DFT results

orthorhombic Fe$_2$BiSbO$_8$ (Immm, #71) by HSE06 hybrid DFT (remark: not the ground state) => bulk modulus 194 GPa
tetragonal Cs$_2$PtF$_4$Cl$_2$ (I4/mmm, #139), uniaxial strain ε = +1% along [001] by r2SCAN meta-GGA (remark: without LO-TO splitting) => highest zone-center phonon frequency 561 cm-1
trigonal Ti$_4$W$_5$ (P$\bar{3}$m1, #164) by PET-OMat-S (machine-learned potential) => shear modulus (Hill average) 30.51 GPa, Young's modulus (Hill average) 86.58 GPa, elastic constant C11 216.5 GPa, elastic constant C12 150.3 GPa, elastic constant C13 155.8 GPa, elastic constant C33 250.1 GPa
tetragonal ordered Ge$_{0.25}$Si$_{0.75}$ (P$\bar{4}$m2, #115), biaxially strained by +0.75% in the (001) plane by DFT (PBEsol) (remark: without LO-TO splitting) => highest zone-center phonon frequency 482 cm-1; vs measured: Ge0.25Si0.75 (diamond-type random alloy, Fd-3m): highest zone-centre phonon = 502 cm⁻¹ (film, 300 K, Raman scattering)
trigonal SrMgAu$_2$In$_2$ (P$\bar{3}$m1, #164) by PET-MAD-S 1.6 (machine-learned potential) => lowest optical phonon at the zone centre (negative if imaginary) 44.32 cm⁻¹
cubic ScIr$_2$In (Fm$\bar{3}$m, #225) by DFT-LDA (remark: doubtful: differences from other cells or methods may come from unequal k-meshes, smearings or other settings) => shear modulus (Hill average) 71.56 GPa, Young's modulus (Hill average) 192.8 GPa, elastic constant C11 253.9 GPa, elastic constant C12 189.2 GPa
tetragonal CsBe$_4$P$_3$ (P4/mmm, #123), uniaxial strain ε = +1% along [100] by DFT (PBEsol) => volume 16.7 Å³/atom
Nb2AsP (Pc) by r2SCAN meta-GGA => shear modulus (Hill average) 106.0 GPa, Young's modulus (Hill average) 266.7 GPa, highest zone-centre vibration of the computed cell 365.6 cm⁻¹, energy of mixing from NbAs and NbP in the I41md structure 17.61 meV/atom, Poisson's ratio (Hill average) 0.258, longitudinal speed of sound in a polycrystal 6.700 km/s
rhombohedral Mg$_2$Be$_3$S$_2$Se$_3$ (R3m, #160) by HISS => theoretical smallest direct gap 4.145 eV
tetragonal Li$_2$O (lithium oxide) (P4$_2$/mnm, #136), initialized in the P42/mnm phase by DFT (PBEsol) => energy relative to the Fm-3m structure 63.28 meV/atom
2H-vanadium diselenide (P6$_3$/mmc, #194) by r²SCAN+rVV10 => lowest optical phonon at the zone centre (negative if imaginary) 23.14 cm⁻¹
hexagonal NbIrP (P$\bar{6}$2m, #189) by PET-MAD-S 1.6 (machine-learned potential) => elastic constant C44 88.13 GPa, Poisson's ratio (Hill average) 0.316, longitudinal speed of sound in a polycrystal 5.651 km/s, transverse speed of sound in a polycrystal 2.929 km/s, elastic Debye temperature 399.5 K
rhombohedral Sc$_2$ZnO$_4$ (R3m, #160), P = 8 GPa by RS-DDH => theoretical smallest direct gap 5.565 eV
CdSiN2 (I-42d) by DFT-LDA => theoretical smallest direct gap 2.459 eV
CoCu2In2 (P3m1), at 4 GPa by PBEsol+SOC (remark: doubtful) => largest spin moment on one atom 0.213 μB
rhombohedral Sc$_2$Te$_3$ (scandium(III) telluride) (R$\bar{3}$, #148) by DFT (PBEsol) => formation energy -1.23 eV/atom
orthorhombic Rb$_2$PdF$_2$Cl$_2$ (Pmm2, #25) by evGW@r²SCAN => theoretical band gap 5.81 eV
orthorhombic InGaPAs (Pmm2, #25), uniaxial strain ε = -3.6% along [001] by PBEsol on HSE06 bands+SOC => electron mobility at 300 K (mean over directions) 3999 cm²/(V s), electron mobility at 300 K (along the stress) 4273 cm²/(V s), electron mobility at 300 K (across the stress, on average) 3862 cm²/(V s), hole mobility at 300 K (mean over directions) 300.1 cm²/(V s), hole mobility at 300 K (along the stress) 267.5 cm²/(V s), hole mobility at 300 K (across the stress, on average) 316.4 cm²/(V s)
tetragonal KNa$_2$PO$_4$ (I$\bar{4}$2m, #121) by HSE06 hybrid DFT => formation energy -2.32 eV/atom
LuSc3O6 (R-3) by PET-OMat-S (machine-learned potential) => elastic constant C44 56.01 GPa, Poisson's ratio (Hill average) 0.270, longitudinal speed of sound in a polycrystal 6.730 km/s, transverse speed of sound in a polycrystal 3.777 km/s, elastic Debye temperature 530.8 K
PbAl2ZrO6 (P-3m1) by DFT (PBEsol) => theoretical smallest direct gap 1.180 eV
tetragonal V$_2$Ir$_3$Ga (P4/mmm, #123) by r2SCAN meta-GGA => density 15.10 g/cm³, mean distance to the nearest neighbour 2.635 Å, lattice constant a 2.789 Å, lattice constant c 10.58 Å, mean distance from the Ga site to its 12 nearest neighbours 2.693 Å
AgSbS (Pmn21) by HSE06 hybrid DFT => density of states within about 0.2 eV of the Fermi level 0.266 states/eV per atom, shear modulus (Hill average) 12.26 GPa, Young's modulus (Hill average) 34.14 GPa, Poisson's ratio (Hill average) 0.393, longitudinal speed of sound in a polycrystal 3.337 km/s, transverse speed of sound in a polycrystal 1.403 km/s
trigonal Mg$_2$SiO$_4$ (magnesium orthosilicate) (P$\bar{3}$m1, #164), uniaxial strain ε = +2.4% along [11$\bar{2}$0] by vdW-DF2 => volume 11.1 Å³/atom; vs measured: unstrained Mg2SiO4 (Pnma): volume = 10.34 Å³/atom (diffraction)